DFT results

[PET-OMat-S (machine-learned potential)] TaTi3C2As2 [No. 156] (remark: without LO-TO splitting): highest zone-center phonon frequency = 603 cm⁻¹
[DFT (r2SCAN)] Ba4PBiO [I4mm], +0.75% shear strain between [100] and [001] (remark: without LO-TO splitting): highest zone-center phonon frequency = 281 cm⁻¹
[PET-OMat-S (machine-learned potential)] In3AlAs2Bi2 [No. 156] (remark: without LO-TO splitting): highest zone-center phonon frequency = 312 cm⁻¹
[DFT (r2SCAN)] Ta3VRh4 [I4/mmm] (remark: without LO-TO splitting): highest zone-center phonon frequency = 234 cm⁻¹
[DFT (r2SCAN)] Ru2Ni3Ag intermetallic [No. 123], constrained to the Fe2Ni3Ag lattice (remark: doubtful: it relaxed to a cell whose proportions differ from the given one's by over 8%; without LO-TO splitting): highest zone-center phonon frequency = 279 cm⁻¹
[DFT (r2SCAN)] ordered Hg0.25Zn0.75Se [No. 160] (remark: without LO-TO splitting): highest zone-center phonon frequency = 233 cm⁻¹
[DFT (r2SCAN)] Ca4Nb2O9 (calcium niobium oxide) [No. 176] (remark: without LO-TO splitting): highest zone-center phonon frequency = 811 cm⁻¹
[DFT (r2SCAN)] YVO4 [P4/nbm] (remark: without LO-TO splitting): highest zone-center phonon frequency = 818 cm⁻¹ [experimental value: YVO4 (I41/amd): highest zone-centre phonon = 891 cm⁻¹ (powder, FT-Raman)]
[hybrid DFT (HSE06)] CaV2Ga4 intermetallic [No. 139] (remark: without LO-TO splitting): highest zone-center phonon frequency = 290 cm⁻¹
[DFT (r2SCAN)] TaZrCrMo3 intermetallic [No. 160], constrained to the HfZrCrMo3 lattice (remark: without LO-TO splitting): highest zone-center phonon frequency = 335 cm⁻¹
[DFT (r2SCAN)] CoBi2O6 (cobalt bismuth oxide) [No. 162], uniaxial strain ε = +2.4% along [0001] (remark: without LO-TO splitting): highest zone-center phonon frequency = 510 cm⁻¹
[DFT (r2SCAN)] Li2MgHgF6 (lithium magnesium mercury fluoride) [No. 146], uniaxial strain ε = +3% along [0001] (remark: without LO-TO splitting): highest zone-center phonon frequency = 448 cm⁻¹
[DFT (r2SCAN)] SrCaBi2O6 (strontium calcium bismuth oxide) [No. 146], ε_biax = -1.5% in the (10-10) plane (remark: without LO-TO splitting): highest zone-center phonon frequency = 625 cm⁻¹
[DFT-PBEsol] CaN2 (calcium nitride) [No. 139] (remark: without LO-TO splitting): highest zone-center phonon frequency = 1569 cm⁻¹
[PET-OMat-S (machine-learned potential)] Be2CuAlTe4 (beryllium copper aluminum telluride) [No. 121] (remark: without LO-TO splitting): highest zone-center phonon frequency = 462 cm⁻¹
[DFT-PBEsol] orthorhombic PbCsBr3 (remark: without LO-TO splitting): highest zone-center phonon frequency = 145 cm⁻¹
[DFT (LDA)] Sc2GeSe [No. 166] (remark: without LO-TO splitting): highest zone-center phonon frequency = 269 cm⁻¹
[DFT-PBEsol] CaZrF6 [C2/m], on the lattice of CaTiF6 (remark: without LO-TO splitting): highest zone-center phonon frequency = 631 cm⁻¹ [experimental value: unstrained CaZrF6 (Fm-3m): highest zone-centre phonon = 637 cm⁻¹ (powder, 295 K, micro-Raman)]
[r2SCAN+D3(BJ)] SrAl2S4 (strontium aluminum sulfide) [No. 97], +1.6% biaxial strain in (110), no Poisson relaxation (remark: without LO-TO splitting): highest zone-center phonon frequency = 509 cm⁻¹
[DFT-PBEsol] Mn2CoGa [F-43m], +3.6% biaxial strain in the (001) plane (remark: doubtful; without LO-TO splitting): highest zone-center phonon frequency = 278 cm⁻¹
[DFT-PBEsol] Al3NP2 [No. 156], at 10 GPa (remark: without LO-TO splitting): highest zone-center phonon frequency = 715 cm⁻¹
[DFT-PBEsol] Ga2AlBAs4 [R3m] (remark: without LO-TO splitting): highest zone-center phonon frequency = 631 cm⁻¹
[DFT-PBEsol] Ti3Zr3Ge2As [No. 189], ε_biax = +1% in the (0001) plane (remark: without LO-TO splitting): highest zone-center phonon frequency = 308 cm⁻¹
[DFT-PBEsol] Ag2LaZn3 intermetallic [No. 191] (remark: without LO-TO splitting): highest zone-center phonon frequency = 202 cm⁻¹